Simulation summary

With OFR2, we obtain for calcium dioxide (CaO2) (#33) (remark: doubtful) a conduction-band effective mass of 1.98 mₑ.

Calculations on C10H7Sb3 (#2) (under 1.5 GPa pressure) with rVV10 (remark: without LO-TO splitting) yield a top zone-centre optical mode of 3095 cm-1.

With rev-vdW-DF2, we obtain for dimorphite (tetraarsenic trisulfide) (+0.5% biaxial strain parallel to (001)) a hole effective mass m_h* harmonically averaged over directions of 1.230 mₑ, a strain energy E_s of 0.046 meV/atom and an average in-plane stress (tensile positive) of 0.078 GPa.

Calculations on CsRbHgTe (#215) with r²SCAN yield a cell volume per atom of 42.8 Å3/atom.

Calculations on ordered Ga0.75Al0.25N (#8) with HSE06@PBE yield a computed direct band gap of 3.713 eV. When Ga0.75Al0.25N (alloy, P63mc) is measured, the band gap is 3.95 eV (film, 106 nm, 300 K, spectroscopic ellipsometry).

With r²SCAN, we obtain for LaSc3O6 (#44) (-1% biaxial strain parallel to (010)) a distance from O to its farthest first-shell neighbor of 2.226 Å and an out-of-plane strain normal to (010) of 0.929 %.

Calculations on ScPd2Ga4 (R-3m) (+1% uniaxial strain along [11-20]) with HSE12s yield a cell volume per atom of 16.8 Å3/atom.

Calculations on LaZn2SbAs (#129) with PET-OMat-S (machine-learned potential) (remark: without LO-TO splitting) yield a top zone-centre optical mode of 188 cm-1.

Calculations on Ba2IrPtS6 (#225) with HSEsol (remark: doubtful) yield a density of states within about 0.2 eV of the Fermi energy of 0.845 states/eV per atom.

With DFT-LDA, we obtain for beta-tellurium(IV) oxide (#61) a computed band gap of 2.22 eV. Experimentally, it has an optical gap of 3.7 eV (optical absorption).

Calculations on BaZnGa2Ge (#5) with optB88-vdW (remark: doubtful: it includes the strain energy of another functional's geometry) yield a configurational energy (I-4m2 ordering taken as zero) of -10.15 meV/atom.

With r2SCAN+SOC, we obtain for Ta3Nb3Pt2 (Pmm2) a formation energy of -0.47 eV/atom.